Simulation summary

| formula | symmetry | system | experimental value | theory | result |
|---|---|---|---|---|---|
| BiBeCl<sub>5</sub> | P-1 | - | - | r²SCAN+rVV10 | atomic volume 25 Å³/atom |
| HfFe5 | F-43m | transition: Curie | - | PBE linear response | paramagnetic Curie temperature θ<sub>p</sub> from linear-response theory 1527 K; magnon band width W<sub>mag</sub> (linear-response method) 522 meV |
| PtGe<sub>2</sub> (platinum digermanide) | Fm-3m | - | - | r²SCAN | ΔE<sub>f</sub> -0.3 eV per atom |
| FeB<sub>3</sub> | C2/m | - | - | r²SCAN | atomic volume 7 Å³/atom |
| Mn2FeNbO6 | R3 | - | - | r²SCAN+U | atomic volume 11 Å³/atom |
| Hf<sub>3</sub>Cu<sub>4</sub>Si<sub>4</sub> | Immm | - | - | r²SCAN | atomic volume 15 Å³/atom |
| FeTe | Cmme | - | FeTe (P63/mmc): volume = 17.67 Å³/atom (diffraction) | r²SCAN+rVV10 | atomic volume 25 Å³/atom |
| KRh<sub>2</sub>P<sub>2</sub> | I4/mmm | - | - | HSEsol | ΔE<sub>f</sub> -0.9 eV per atom |
| LaThI<sub>6</sub> | I4/m | - | - | r²SCAN+rVV10 | ΔE<sub>f</sub> -1.4 eV per atom |
| Mo<sub>2</sub>BC (molybdenum borocarbide) | Cmcm | - | density = 8.74 g/cm³ (from unit cell) | GGA-PBE | density 8.56 g/cm³; energy relative to competing phases 50 meV atom⁻¹; E<sub>coh</sub> 6.95 eV per atom; electronic density of states at the Fermi level N(E<sub>F</sub>) 0.37 per eV per atom |
| Li2TiSiO5 | P-1 | - | - | r²SCAN | bulk modulus B<sub>0</sub> 116 GPa |
| Cu3Mn4ThO12 | Im-3 | double counting: fixed, kelvin: 600 | - | PBEsol+DMFT at 600 K with a fixed double counting | minimum of the magnetic-ion character at the VBM and at the CBM (DMFT, 0 if gapless or if the gap is set by a wide band) 0.0 % |